K3Fe2O4 (Fddd): calculated and measured properties

Volume: lab: 16.22 Å³/atom (diffraction) | calculated: DFT-r2SCAN 15.65 Å³/atom